compound; symmetry; case; functional; remark; result; observed
Eu₂SiS₄; P2₁/m; -; GGA-PBEsol; -; "lattice constant a 6.445 Å; b 6.428 Å; unit cell dimension c 7.900 Å"; a = 6.524, b = 6.591, c = 8.205 Å (100 K, diffraction, on the paper's own axes)
CoAuCuSn₃ (101̄0) surface; P3̄m1; 10.6 Å slab; LDA; doubtful: it includes the strain energy of another functional's geometry; specific surface energy 1.14 J/m²; -
ordered BaCd₀.₅Zn₀.₅OS (112̄0) surface; P3m1; 4.1 Å slab; HISS; -; EA 1.44 eV; -
La2Rh; R-3m; (11-20) surface, 8.5 Å film; r²SCAN; -; density of states within about 0.2 eV of the Fermi energy 1.073 states/eV per atom; -
La₃AuGa₃Ge₂ (101̄0) surface; P6̄2m; 12.6 Å slab; vdW-DF2; -; density of states within about 0.2 eV of the Fermi energy 0.470 states/eV per atom; -
D019 WCo3; P63/mmc; Al substituting for Co, 1 in 18; PBEsol+DMFT; -; "largest local d moment surviving at long times in the paramagnet 0.246 μ_B; max. instantaneous d moment 1.471 μ_B"; -
SrMg₆Ga₂; P4/mmm; Al_Mg (site 1 of 3), 1 in every 24 substituted; HSE06; -; density of states within about 0.4 eV of the Fermi energy 0.327 states/eV per atom; -
Sc3In3AlN7; R3m; neutral Al-on-Sc antisite (site 3 of 3), 42-atom cell; HSE06; -; "computed max. energy gap near EF 2.238 eV; computed gap between the highest occupied and lowest unoccupied levels 2.238 eV"; -
CdHg2Zn2S5; R3m; -; GGA-PBEsol; doubtful: the gap is so narrow that the bands may be inverted; electron effective mass 0.06 m_0; -
NpBr3; P63/m; (0001) surface, 8.7 Å film; LDA+U; -; magnetic moment 1.00 μB/atom; -
Sr2MgS3; P-3m1; (10-10) surface, 10.5 Å film; TASK; -; VBM depth below vacuum 4.43 eV; -
In3GaAl2P6; Cm; neutral P vacancy (site 2 of 6), 36-atom cell, from the pure elements; r²SCAN+rVV10; -; E_f 3.49 eV; -
ordered Mg₀.₂₅Zn₀.₇₅S (010) surface; Cm; 3.8 Å slab; r²SCAN+D3(BJ); -; EA 2.93 eV; -
ZnAl₂O₄ spinel; -; Mo_Al, 1 in every 8 substituted; r²SCAN+rVV10; -; "total spin moment ms of the cell 3 μ_B; max. atomic spin moment ms 1.903 μ_B"; -
Zn₃Al₄Ga; R3̄m; -; GGA-PBEsol; doubtful: the cell and its end members may not have kept one structure; mixing enthalpy with respect to R3̄m Zn₃Ga₅ and R3̄m Zn₃Al₅ -3.611 meV/atom; -
Ir₃Rh₃Pt (0001) surface; R3̄; 8.8 Å slab; r²SCAN+SOC; -; density of states within about 0.2 eV of the Fermi energy 1.226 states/eV per atom; -
LiGeBiTe₃; P3m1; -; vdW-DF3-opt2; -; harmonic mean of the directional hole effective masses 0.344 m_0; -
Cs₂SnCl₂At₂; I4/mmm; Ga_Sn, 1 in every 5 substituted; GGA-PBEsol; -; "computed max. energy gap near EF 1.004 eV; computed gap between the highest occupied and lowest unoccupied levels 0.000 eV"; -
NbWSi₃C₅; P3m1; B_C (site 4 of 5), 1 in every 20 substituted; HSE12; -; density of states within about 0.4 eV of the Fermi energy 0.192 states/eV per atom; -
GaAlSe₃; Cmc2₁; ultrathin sheet, 3-layer; HISS+SOC; -; VBM depth below vacuum 6.84 eV; -
corundum-type In₂O₃ (0001) surface; -; 9.7 Å slab; SevenNet-l3i5 (machine-learned potential); -; specific surface energy 0.99 J/m²; -
Ag₁₂Zn₃Al; P4/mmm; -; GGA-PBEsol; -; density of states within about 0.4 eV of the Fermi energy 0.293 states/eV per atom; -
TiNb2Si6; C222; (001) surface, 6.6 Å film; r²SCAN; -; work function φ 3.95 eV; -
BaCa₃Pd (101̄0) surface; P6₃/mmc; 21.1 Å slab; optB88-vdW; -; work function φ 2.50 eV; -